## Fe3 Mn1 Se4 [P-42m, no. 111]
HSE06 results
remark: doubtful
volume: 24.9 Å^3/atom

## ordered Ba2.5Sr0.5LaCd4 [I4/mmm, no. 139]
r²SCAN results
volume: 35.2 Å^3/atom

## In2 O3 [Cmc21, no. 36], (001) in-plane biaxial strain of -3%
PBEsol results
volume: 18.5 Å^3/atom
lab value: unstrained In2 O3 (R-3c): volume 12.61 Å³/atom (diffraction)

## Ba2 La1 O6 Ta1 [R-3, no. 148], +1.5% [1-100] uniaxial strain
r²SCAN results
volume: 16.2 Å^3/atom

## Al4 As3 N1 [Pm-3m, no. 221]
r²SCAN results
volume: 15.9 Å^3/atom

## Ba1 Cl6 Co2 [P-31m, no. 162]
r²SCAN results
volume: 25.7 Å^3/atom

## K2 O9 Ti4 [C2/m, no. 12], +2.4% [010] uniaxial strain
r²SCAN results
volume: 13.4 Å^3/atom

## Ge1 In2 S1 [Pmn21, no. 31]
PET-OMat-S+D3(BJ) (machine-learned potential) results
volume: 28.0 Å^3/atom

## In4AlP4As [R3m], +2% biaxial strain in the (11-20) plane
PET-OMAD-S+D3(BJ) (machine-learned potential) results
volume: 24.8 Å^3/atom

## cubic Laves phase YAl2
r²SCAN results
volume: 20.2 Å^3/atom

## Al1 C2 Ge1 Nb4 [P-6m2, no. 187]
HSE06 results
volume: 14.3 Å^3/atom

## ordered In0.75Ga0.25P0.5As0.5 [Cmm2, no. 35]
r²SCAN results
volume: 25.6 Å^3/atom

## S8 Sn1 Ta2 Ti1 [P2/m, no. 10]
HSE06+D3(BJ) results
volume: 19.3 Å^3/atom

## Cs1 Ge1 S5 Ta1 [P-1, no. 2], under 3 GPa
r²SCAN results
volume: 24.0 Å^3/atom

## Sc2InSe [R3m]
MS1 results
volume: 22.7 Å^3/atom

## Ba2TiSTe2Se [Immm]
r²SCAN results
volume: 30.8 Å^3/atom